First-principles data

crystal, space group, experiment, method, result
Ni5IrZn6, "Cmmm, #65", -, r2SCAN meta-GGA, plasma frequency ω_p 4.81 eV; rms Fermi velocity ⟨v_F²⟩^(1/2) 5.08 ×10⁵ m/s; product of resistivity and mean free path 12.3 ×10⁻¹⁶ Ω m²; smallest principal plasma frequency 4.73 eV; maximum Drude plasma frequency 4.95 eV; resistivity–mean free path product along the best axis 11.6 ×10⁻¹⁶ Ω m²
EuB6, Pm-3m, "plasma energy = 0.255 eV (single crystal, 20 K, optical reflectivity)", r2SCAN meta-GGA, plasma frequency ω_p 1.69 eV; rms Fermi velocity ⟨v_F²⟩^(1/2) 2.06 ×10⁵ m/s; product of resistivity and mean free path 48.2 ×10⁻¹⁶ Ω m²
Pt2InGa, P21/m, -, r2SCAN meta-GGA, plasma frequency ω_p 6.11 eV; rms Fermi velocity ⟨v_F²⟩^(1/2) 10.0 ×10⁵ m/s; product of resistivity and mean free path 14.2 ×10⁻¹⁶ Ω m²; smallest principal plasma frequency 4.80 eV; maximum Drude plasma frequency 6.93 eV; resistivity–mean free path product along the best axis 11.2 ×10⁻¹⁶ Ω m²
Ti2Ni2Cu2InAl, "P-4m2, #115", -, r2SCAN meta-GGA, plasma frequency ω_p 3.10 eV; rms Fermi velocity ⟨v_F²⟩^(1/2) 3.23 ×10⁵ m/s; product of resistivity and mean free path 17.6 ×10⁻¹⁶ Ω m²; smallest principal plasma frequency 2.97 eV; maximum Drude plasma frequency 3.16 eV; resistivity–mean free path product along the best axis 17.2 ×10⁻¹⁶ Ω m²
Y2CuAu3Si4, "P-4m2, #115", -, r2SCAN meta-GGA, plasma frequency ω_p 3.62 eV; rms Fermi velocity ⟨v_F²⟩^(1/2) 6.18 ×10⁵ m/s; product of resistivity and mean free path 24.9 ×10⁻¹⁶ Ω m²; smallest principal plasma frequency 2.10 eV; maximum Drude plasma frequency 4.17 eV; resistivity–mean free path product along the best axis 19.1 ×10⁻¹⁶ Ω m²
Nb5Ga, "Cmmm, #65", -, r2SCAN meta-GGA, plasma frequency ω_p 4.59 eV; rms Fermi velocity ⟨v_F²⟩^(1/2) 4.02 ×10⁵ m/s; product of resistivity and mean free path 10.2 ×10⁻¹⁶ Ω m²; smallest principal plasma frequency 3.70 eV; maximum Drude plasma frequency 5.71 eV; resistivity–mean free path product along the best axis 6.81 ×10⁻¹⁶ Ω m²
Sr8P2N3, "C2/m, #12", -, r²SCAN+rVV10, plasma frequency ω_p 0.92 eV; rms Fermi velocity ⟨v_F²⟩^(1/2) 2.94 ×10⁵ m/s; product of resistivity and mean free path 208 ×10⁻¹⁶ Ω m²; smallest principal plasma frequency 0.76 eV; maximum Drude plasma frequency 1.07 eV; resistivity–mean free path product along the best axis 127 ×10⁻¹⁶ Ω m²
ZrTa6Sn6, "P6/mmm, #191", -, r2SCAN meta-GGA, plasma frequency ω_p 2.78 eV; rms Fermi velocity ⟨v_F²⟩^(1/2) 3.84 ×10⁵ m/s; product of resistivity and mean free path 26.9 ×10⁻¹⁶ Ω m²; smallest principal plasma frequency 2.43 eV; maximum Drude plasma frequency 2.94 eV; resistivity–mean free path product along the best axis 24.3 ×10⁻¹⁶ Ω m²
Pt7Ge2Sb, "I4/mmm, #139", -, r2SCAN meta-GGA, plasma frequency ω_p 3.81 eV; rms Fermi velocity ⟨v_F²⟩^(1/2) 5.64 ×10⁵ m/s; product of resistivity and mean free path 20.5 ×10⁻¹⁶ Ω m²; smallest principal plasma frequency 2.86 eV; maximum Drude plasma frequency 4.21 eV; resistivity–mean free path product along the best axis 17.5 ×10⁻¹⁶ Ω m²
Sr3NiIn3, "C2/m, #12", -, r2SCAN meta-GGA, plasma frequency ω_p 3.05 eV; rms Fermi velocity ⟨v_F²⟩^(1/2) 4.47 ×10⁵ m/s; product of resistivity and mean free path 25.8 ×10⁻¹⁶ Ω m²; smallest principal plasma frequency 1.53 eV; maximum Drude plasma frequency 4.69 eV; resistivity–mean free path product along the best axis 11.9 ×10⁻¹⁶ Ω m²
La5Ag2Ga2, "Cmce, #64", -, r2SCAN meta-GGA, plasma frequency ω_p 2.25 eV; rms Fermi velocity ⟨v_F²⟩^(1/2) 2.20 ×10⁵ m/s; product of resistivity and mean free path 23.1 ×10⁻¹⁶ Ω m²; smallest principal plasma frequency 1.83 eV; maximum Drude plasma frequency 2.53 eV; resistivity–mean free path product along the best axis 18.8 ×10⁻¹⁶ Ω m²
Sc3CSb, Cmcm, -, r2SCAN meta-GGA, plasma frequency ω_p 3.08 eV; rms Fermi velocity ⟨v_F²⟩^(1/2) 3.27 ×10⁵ m/s; product of resistivity and mean free path 20.2 ×10⁻¹⁶ Ω m²; smallest principal plasma frequency 1.28 eV; maximum Drude plasma frequency 4.57 eV; resistivity–mean free path product along the best axis 10.0 ×10⁻¹⁶ Ω m²
Pt3CuSn, C2/c, -, r2SCAN meta-GGA, plasma frequency ω_p 5.48 eV; rms Fermi velocity ⟨v_F²⟩^(1/2) 6.72 ×10⁵ m/s; product of resistivity and mean free path 11.8 ×10⁻¹⁶ Ω m²; smallest principal plasma frequency 4.95 eV; maximum Drude plasma frequency 6.17 eV; resistivity–mean free path product along the best axis 9.86 ×10⁻¹⁶ Ω m²
CaZn4Ge2, P2/m, -, r2SCAN meta-GGA, plasma frequency ω_p 5.59 eV; rms Fermi velocity ⟨v_F²⟩^(1/2) 10.5 ×10⁵ m/s; product of resistivity and mean free path 17.4 ×10⁻¹⁶ Ω m²; smallest principal plasma frequency 5.46 eV; maximum Drude plasma frequency 5.82 eV; resistivity–mean free path product along the best axis 16.9 ×10⁻¹⁶ Ω m²
PrRu3B2, "P6/mmm, #191", -, r2SCAN meta-GGA, plasma frequency ω_p 4.42 eV; rms Fermi velocity ⟨v_F²⟩^(1/2) 4.12 ×10⁵ m/s; product of resistivity and mean free path 11.3 ×10⁻¹⁶ Ω m²; smallest principal plasma frequency 4.09 eV; maximum Drude plasma frequency 5.01 eV; resistivity–mean free path product along the best axis 9.60 ×10⁻¹⁶ Ω m²
Au3Sn2Ge, "Cmc2_1, #36", -, r2SCAN meta-GGA, plasma frequency ω_p 4.62 eV; rms Fermi velocity ⟨v_F²⟩^(1/2) 6.70 ×10⁵ m/s; product of resistivity and mean free path 17.3 ×10⁻¹⁶ Ω m²; smallest principal plasma frequency 4.13 eV; maximum Drude plasma frequency 5.42 eV; resistivity–mean free path product along the best axis 14.3 ×10⁻¹⁶ Ω m²
Zn13Al3, Amm2, -, r2SCAN meta-GGA, plasma frequency ω_p 8.18 eV; rms Fermi velocity ⟨v_F²⟩^(1/2) 12.1 ×10⁵ m/s; product of resistivity and mean free path 9.56 ×10⁻¹⁶ Ω m²; smallest principal plasma frequency 6.67 eV; maximum Drude plasma frequency 9.74 eV; resistivity–mean free path product along the best axis 7.41 ×10⁻¹⁶ Ω m²
Pt4Si, "I4/m, #87", -, r2SCAN meta-GGA, plasma frequency ω_p 5.89 eV; rms Fermi velocity ⟨v_F²⟩^(1/2) 6.50 ×10⁵ m/s; product of resistivity and mean free path 9.76 ×10⁻¹⁶ Ω m²; smallest principal plasma frequency 5.14 eV; maximum Drude plasma frequency 7.16 eV; resistivity–mean free path product along the best axis 6.67 ×10⁻¹⁶ Ω m²
K2PuZrTe4, "P2/m, #10", -, r²SCAN+rVV10, plasma frequency ω_p 1.35 eV; rms Fermi velocity ⟨v_F²⟩^(1/2) 2.20 ×10⁵ m/s; product of resistivity and mean free path 64.5 ×10⁻¹⁶ Ω m²; smallest principal plasma frequency 0.07 eV; maximum Drude plasma frequency 1.69 eV; resistivity–mean free path product along the best axis 40.1 ×10⁻¹⁶ Ω m²
Au2GaAl, "P2_1/c, #14", -, r2SCAN meta-GGA, plasma frequency ω_p 5.03 eV; rms Fermi velocity ⟨v_F²⟩^(1/2) 7.68 ×10⁵ m/s; product of resistivity and mean free path 15.9 ×10⁻¹⁶ Ω m²; smallest principal plasma frequency 4.48 eV; maximum Drude plasma frequency 5.77 eV; resistivity–mean free path product along the best axis 12.8 ×10⁻¹⁶ Ω m²
Zr4Co3Cu, "Pmm2, #25", -, r2SCAN meta-GGA, plasma frequency ω_p 2.76 eV; rms Fermi velocity ⟨v_F²⟩^(1/2) 2.44 ×10⁵ m/s; product of resistivity and mean free path 17.6 ×10⁻¹⁶ Ω m²; smallest principal plasma frequency 2.07 eV; maximum Drude plasma frequency 3.34 eV; resistivity–mean free path product along the best axis 12.6 ×10⁻¹⁶ Ω m²
FeSi-type CoSi, -, -, r2SCAN meta-GGA, plasma frequency ω_p 0.88 eV; rms Fermi velocity ⟨v_F²⟩^(1/2) 1.49 ×10⁵ m/s; product of resistivity and mean free path 114 ×10⁻¹⁶ Ω m²
ScHfRh4Si2, Amm2, -, r2SCAN meta-GGA, plasma frequency ω_p 3.34 eV; rms Fermi velocity ⟨v_F²⟩^(1/2) 3.97 ×10⁵ m/s; product of resistivity and mean free path 18.8 ×10⁻¹⁶ Ω m²; smallest principal plasma frequency 2.56 eV; maximum Drude plasma frequency 3.85 eV; resistivity–mean free path product along the best axis 14.8 ×10⁻¹⁶ Ω m²
LaYRh4Sn2, "P-6m2, #187", -, r2SCAN meta-GGA, plasma frequency ω_p 3.87 eV; rms Fermi velocity ⟨v_F²⟩^(1/2) 4.81 ×10⁵ m/s; product of resistivity and mean free path 16.6 ×10⁻¹⁶ Ω m²; smallest principal plasma frequency 3.08 eV; maximum Drude plasma frequency 4.20 eV; resistivity–mean free path product along the best axis 14.3 ×10⁻¹⁶ Ω m²
CaYPtZn, "Amm2, #38", -, r2SCAN meta-GGA, plasma frequency ω_p 3.52 eV; rms Fermi velocity ⟨v_F²⟩^(1/2) 4.36 ×10⁵ m/s; product of resistivity and mean free path 18.6 ×10⁻¹⁶ Ω m²; smallest principal plasma frequency 3.37 eV; maximum Drude plasma frequency 3.62 eV; resistivity–mean free path product along the best axis 17.7 ×10⁻¹⁶ Ω m²
Zn3Ga3Al, "R-3, #148", -, r2SCAN meta-GGA, plasma frequency ω_p 9.31 eV; rms Fermi velocity ⟨v_F²⟩^(1/2) 12.9 ×10⁵ m/s; product of resistivity and mean free path 7.76 ×10⁻¹⁶ Ω m²; smallest principal plasma frequency 8.56 eV; maximum Drude plasma frequency 9.66 eV; resistivity–mean free path product along the best axis 7.35 ×10⁻¹⁶ Ω m²
Sc3RhGa2, "P4/mmm, #123", -, r2SCAN meta-GGA, plasma frequency ω_p 3.93 eV; rms Fermi velocity ⟨v_F²⟩^(1/2) 4.91 ×10⁵ m/s; product of resistivity and mean free path 16.5 ×10⁻¹⁶ Ω m²; smallest principal plasma frequency 3.62 eV; maximum Drude plasma frequency 4.07 eV; resistivity–mean free path product along the best axis 15.0 ×10⁻¹⁶ Ω m²
Sc2ZrAl5, "I4/mmm, #139", -, r2SCAN meta-GGA, plasma frequency ω_p 3.55 eV; rms Fermi velocity ⟨v_F²⟩^(1/2) 4.88 ×10⁵ m/s; product of resistivity and mean free path 20.6 ×10⁻¹⁶ Ω m²; smallest principal plasma frequency 2.58 eV; maximum Drude plasma frequency 3.95 eV; resistivity–mean free path product along the best axis 17.5 ×10⁻¹⁶ Ω m²
HfNiCuZn, "F-43m, #216", -, r2SCAN meta-GGA, plasma frequency ω_p 4.88 eV; rms Fermi velocity ⟨v_F²⟩^(1/2) 4.52 ×10⁵ m/s; product of resistivity and mean free path 9.83 ×10⁻¹⁶ Ω m²
Ba2RhPdBi4, "Amm2, #38", -, r²SCAN+rVV10, plasma frequency ω_p 2.94 eV; rms Fermi velocity ⟨v_F²⟩^(1/2) 4.98 ×10⁵ m/s; product of resistivity and mean free path 31.7 ×10⁻¹⁶ Ω m²; smallest principal plasma frequency 1.93 eV; maximum Drude plasma frequency 3.92 eV; resistivity–mean free path product along the best axis 20.1 ×10⁻¹⁶ Ω m²
LaCo5, Imma, -, r2SCAN meta-GGA, plasma frequency ω_p 3.35 eV; rms Fermi velocity ⟨v_F²⟩^(1/2) 2.92 ×10⁵ m/s; product of resistivity and mean free path 17.2 ×10⁻¹⁶ Ω m²; smallest principal plasma frequency 3.10 eV; maximum Drude plasma frequency 3.66 eV; resistivity–mean free path product along the best axis 16.1 ×10⁻¹⁶ Ω m²
La2Pt4Sn3Bi, "P-4m2, #115", -, r2SCAN meta-GGA, plasma frequency ω_p 4.28 eV; rms Fermi velocity ⟨v_F²⟩^(1/2) 5.57 ×10⁵ m/s; product of resistivity and mean free path 15.6 ×10⁻¹⁶ Ω m²; smallest principal plasma frequency 3.28 eV; maximum Drude plasma frequency 4.71 eV; resistivity–mean free path product along the best axis 13.2 ×10⁻¹⁶ Ω m²